{"formula": "Hf₃O₁₂Sr₄Ti", "sg": "P1̄", "case": "neutral vacancy on the O sublattice (site 1 of 6), 40-atom cell", "xc": "HSE06 hybrid DFT", "calculated largest spacing between adjacent energy levels near the Fermi level [eV]": 3.375, "calculated electronic gap between occupied and empty levels [eV]": 0.784}
{"formula": "Ag₃O₄P", "sg": "P1̄", "case": "As incorporated on the P sublattice, 1 in 4", "xc": "mBEEF", "calculated largest spacing between adjacent energy levels near the Fermi level [eV]": 0.670, "calculated electronic gap between occupied and empty levels [eV]": 0.670}
{"formula": "HgLi₂Se₄Si", "sg": "I4̄2m", "case": "neutral vacancy on the Li sublattice, 32-atom cell", "xc": "HSE06 hybrid DFT", "calculated largest spacing between adjacent energy levels near the Fermi level [eV]": 1.981, "calculated electronic gap between occupied and empty levels [eV]": 0.000}
{"formula": "GeMg₂O₈Si₂", "sg": "C2/m", "case": "neutral Ge-on-Si antisite defect, 26-atom cell", "xc": "HSE06 hybrid DFT", "calculated largest spacing between adjacent energy levels near the Fermi level [eV]": 4.892, "calculated electronic gap between occupied and empty levels [eV]": 4.892}
{"formula": "CdS₆Zn₅", "sg": "R3", "xc": "HSE12", "calculated largest spacing between adjacent energy levels near the Fermi level [eV]": 3.495, "calculated electronic gap between occupied and empty levels [eV]": 3.495}
{"formula": "CdMg₂O₄Zn", "sg": "Pm", "case": "Ga incorporated on the Cd sublattice (site 1 of 2), 1 in 4", "xc": "DFT-LDA", "calculated largest spacing between adjacent energy levels near the Fermi level [eV]": 1.076, "calculated electronic gap between occupied and empty levels [eV]": 0.000}
{"formula": "B1 GaN", "case": "Pt incorporated on the Ga sublattice, 1 in 27", "lab value": "undoped GaN (P63mc): band gap 3.4 eV (bulk)", "xc": "DFT-LDA", "calculated largest spacing between adjacent energy levels near the Fermi level [eV]": 0.329, "calculated electronic gap between occupied and empty levels [eV]": 0.000}
{"formula": "1T-S₂Ti", "sg": "P3̄m1", "lab value": "band gap 0.2 eV (approximate, degenerate semiconductor)", "xc": "mBEEF", "calculated largest spacing between adjacent energy levels near the Fermi level [eV]": 0.272, "calculated electronic gap between occupied and empty levels [eV]": 0.272}
{"formula": "Cd₂LiPb₅Te₈", "sg": "P1", "case": "close pair", "xc": "HSE06 hybrid DFT", "calculated largest spacing between adjacent energy levels near the Fermi level [eV]": 0.347}
{"formula": "BrNZn₂", "sg": "Pna2₁", "case": "O incorporated on the N sublattice, 1 in 8", "lab value": "undoped BrNZn2 (Pna21): band gap 3.28 eV", "xc": "HSE06 hybrid DFT", "calculated largest spacing between adjacent energy levels near the Fermi level [eV]": 2.874, "calculated electronic gap between occupied and empty levels [eV]": 0.000}
{"formula": "Ga₂S₂Te₂Zn", "sg": "P1", "xc": "PBEsol0", "calculated largest spacing between adjacent energy levels near the Fermi level [eV]": 2.982, "calculated electronic gap between occupied and empty levels [eV]": 2.982}
{"formula": "trigonal Cl₆InNa₃", "sg": "P3̄1c", "case": "Te incorporated on the Cl sublattice, 1 in 24", "xc": "DFT (PBEsol)", "calculated largest spacing between adjacent energy levels near the Fermi level [eV]": 1.792, "calculated electronic gap between occupied and empty levels [eV]": 0.333}
{"formula": "O₈V₂Zn₃", "sg": "Cmce", "lab value": "band gap 2.96 eV (powder, UV-vis absorption edge with integrating sphere)", "xc": "PBEsol0", "calculated largest spacing between adjacent energy levels near the Fermi level [eV]": 5.012, "calculated electronic gap between occupied and empty levels [eV]": 5.012}
{"formula": "1T-PtS₂", "lab value": "band gap 0.7 eV (powder, quoted from Hulliger)", "xc": "PBE0", "calculated largest spacing between adjacent energy levels near the Fermi level [eV]": 1.713, "calculated electronic gap between occupied and empty levels [eV]": 1.713}
{"formula": "zircon-type LuVO4", "sg": "I41/amd", "case": "Cu substituting for V, 1 in 6", "lab value": "undoped LuVO4 (I41/amd): band gap 3.8 eV (single crystal)", "xc": "CAM-B3LYP", "remark": "doubtful", "calculated largest spacing between adjacent energy levels near the Fermi level [eV]": 4.608}
{"formula": "tetragonal GeO₂", "lab value": "band gap 4.6 eV (rutile, single crystal, spectroscopic ellipsometry)", "xc": "r²SCAN0", "calculated largest spacing between adjacent energy levels near the Fermi level [eV]": 5.437, "calculated electronic gap between occupied and empty levels [eV]": 5.437}
{"formula": "CdPb₆S₈Sn", "sg": "P2/m", "case": "neutral vacancy on the S sublattice (next to 5 Pb and 1 Sn), 32-atom cell", "xc": "r2SCAN meta-GGA", "calculated largest spacing between adjacent energy levels near the Fermi level [eV]": 0.585, "calculated electronic gap between occupied and empty levels [eV]": 0.585}
{"formula": "GeSe₂", "sg": "I4̄2d", "case": "neutral vacancy on the Ge sublattice, 30-atom cell", "lab value": "undoped GeSe2 (P21/c): band gap 2.74 eV (at an unstated temperature)", "xc": "PBEsol+D3(BJ)", "calculated largest spacing between adjacent energy levels near the Fermi level [eV]": 1.659, "calculated electronic gap between occupied and empty levels [eV]": 1.659}
{"formula": "wurtzite-stannite Cu₂HgS₄Si", "xc": "DD-RSH-CAM+SOC", "calculated largest spacing between adjacent energy levels near the Fermi level [eV]": 2.100, "calculated electronic gap between occupied and empty levels [eV]": 2.100}
{"formula": "GaAl3N4", "sg": "Cc", "case": "Ge substituting for Ga, 1 in 4", "lab value": "Al0.75Ga0.25N (alloy, wurtzite, P63mc): band gap 5.25 eV (film, 300 K, deep-UV photoluminescence)", "xc": "MS-B86bl", "calculated largest spacing between adjacent energy levels near the Fermi level [eV]": 3.300, "calculated electronic gap between occupied and empty levels [eV]": 0.000}
{"formula": "SrCaNI", "sg": "P63mc", "case": "neutral Ca vacancy, 32-atom cell", "xc": "HSE06 hybrid DFT", "calculated largest spacing between adjacent energy levels near the Fermi level [eV]": 1.442, "calculated electronic gap between occupied and empty levels [eV]": 0.391, "M_tot per cell [Bohr magnetons]": 2, "largest atomic spin magnetic moment [Bohr magnetons]": 0.445}
{"formula": "wurtzite ZnO", "sg": "P63mc", "case": "Rh substituting for Zn, 1 in 18", "lab value": "undoped ZnO (P63mc): band gap 3.2 eV (300 K)", "xc": "optPBE-vdW", "remark": "doubtful", "calculated largest spacing between adjacent energy levels near the Fermi level [eV]": 0.302}
{"formula": "C₂Ge₅Si₇", "sg": "C2", "case": "Sn incorporated on the Si sublattice (site 4 of 4), 1 in 21", "xc": "r²SCANh", "calculated largest spacing between adjacent energy levels near the Fermi level [eV]": 1.112, "calculated electronic gap between occupied and empty levels [eV]": 1.112}
{"formula": "CdO₃Zn₂", "sg": "Cc", "xc": "HSE06 hybrid DFT", "calculated largest spacing between adjacent energy levels near the Fermi level [eV]": 1.725, "calculated electronic gap between occupied and empty levels [eV]": 1.725}